First-principles data

* Cs3AsSe4 (Pnma, No. 62): HSE06+D3 volume 36.2 Å³/atom
* YPd4Cu6Au2 (Immm, No. 71): r2SCAN meta-GGA volume 14.7 Å³/atom
* Zr2WRu5B2 (P4/mbm): r2SCAN meta-GGA volume 13.6 Å³/atom
* CuIn2PS2 (I-4m2, No. 119): HSE06 hybrid DFT volume 22.9 Å³/atom
* ReCu3As2Se2 (Cmm2, No. 35): r2SCAN meta-GGA volume 21.1 Å³/atom
* CoPdSn2Te2 (P21/c): DFT-LDA volume 20.9 Å³/atom
* CuBi (Pmma): r2SCAN meta-GGA volume 22.5 Å³/atom
* Lu3YO6 (Ia-3, No. 206): r2SCAN meta-GGA volume 14.1 Å³/atom
* Pd2GaGe (P21, No. 4): r2SCAN meta-GGA volume 15.1 Å³/atom
* Cd6TiO8 (Fm-3m, No. 225): HSE06 hybrid DFT volume 13.4 Å³/atom
* palladseite (Pd17Se15): r2SCAN meta-GGA volume 19.1 Å³/atom; vs experiment: volume = 18.64 Å³/atom (diffraction)
* Mn5O8 (P4332): r2SCAN+U volume 11.1 Å³/atom; vs experiment: Mn5O8 (C2/m): volume = 10.42 Å³/atom (diffraction)
* Zr2O (P-3m1, No. 164), without spin polarization: r2SCAN meta-GGA volume 16.1 Å³/atom
* MnSn (P6/mmm, No. 191): r2SCAN meta-GGA volume 20.1 Å³/atom
* Mg11Cd5In2Se18 (P1, No. 1), without spin polarization: HSEsol volume 26.9 Å³/atom
* Ta4TlTe2 (I4/mmm, No. 139): r2SCAN meta-GGA volume 23.6 Å³/atom
* Sr7PtSn8O24 (P4/mmm, No. 123): r2SCANh volume 12.9 Å³/atom
* Ca15Mg6Sb4As2S12 (P3, No. 143): r2SCAN+rVV10 volume 25.2 Å³/atom
* SnSO4 (Pnma, No. 62): HSE06 hybrid DFT volume 16.4 Å³/atom; vs experiment: volume = 13.87 Å³/atom (diffraction)
* HfNbB4 (Cmcm, No. 63): r2SCAN meta-GGA volume 9.5 Å³/atom
* LiAgGa2O4 (P-3m1, No. 164): r2SCAN meta-GGA volume 10.3 Å³/atom
* Sc3Zr4MoN8 (I4/mmm): r2SCAN meta-GGA volume 11.5 Å³/atom
* Ni3Al2 (P-1): r2SCAN meta-GGA volume 11.5 Å³/atom
* CaBi2Te4 (R-3m, No. 166): r2SCAN+rVV10 volume 34.4 Å³/atom
* Cs4Rb2C32Te9 (Pmm2, No. 25): r2SCAN+rVV10 volume 21.1 Å³/atom
* SrTeO4 (Pbcn): r2SCAN+rVV10 volume 15.2 Å³/atom; vs experiment: volume = 15.40 Å³/atom (295 K, diffraction)
* Cs2InBTe5 (P1, No. 1): r2SCAN+rVV10 volume 38.9 Å³/atom
* YNiSb2 (P4/nmm, No. 129): r2SCAN meta-GGA volume 22.3 Å³/atom
* Cs3TiS3 (P-1): r2SCAN meta-GGA volume 35.7 Å³/atom
* MgNi2Bi (Fm-3m, No. 225): r2SCAN meta-GGA volume 15.6 Å³/atom
* Ba2Nb7O8Cl2 (I4/mmm): r2SCAN meta-GGA volume 15.5 Å³/atom
* La2LuMgSi2O9F (P1, No. 1): r2SCAN meta-GGA volume 13.2 Å³/atom